DFT (PBEsol) predicts that SnCO₄ (space group P2, #3) has a ΔHf of -1.22 eV atom⁻¹. r2SCAN+rVV10 gives Pb₄SSe₃ (space group Pmm2, #25) (remark: doubtful: it includes the strain energy of another functional's geometry) a ΔHf of -0.66 eV atom⁻¹. PET-OMAD-S (machine-learned potential) gives Ti₄NbN₅ (space group C2/m, #12) a ΔHf of -1.81 eV atom⁻¹. PET-MAD-S 1.6+D3(BJ) (machine-learned potential) gives Cs₂HgS₂ (space group Pbam, #55) a ΔHf of -1.10 eV atom⁻¹. r2SCAN meta-GGA gives GeSi₂C₂Sn (space group Imm2, #44) (remark: doubtful: it includes the strain energy of another functional's geometry) a ΔHf of 0.21 eV atom⁻¹. MACE-MPA-0 (machine-learned potential) gives fluorite-type LuH2 (space group Fm-3m) a ΔHf of -0.76 eV atom⁻¹. Experimentally, LuH2 (Fm-3m) has a formation enthalpy of -208 kJ/mol. r2SCAN meta-GGA predicts that NiAs-type chromium antimonide (Pnma symmetry before optimization) (remark: doubtful: it includes the strain energy of another functional's geometry) has a ΔHf of -0.10 eV atom⁻¹. As measured, it has a formation enthalpy of -6 kJ/mol (give or take 0.028, at 298 K, by direct synthesis calorimetry). DFT (PBEsol) predicts that MgHgZnTe₃ (space group C222, #21) has a ΔHf of -0.44 eV atom⁻¹.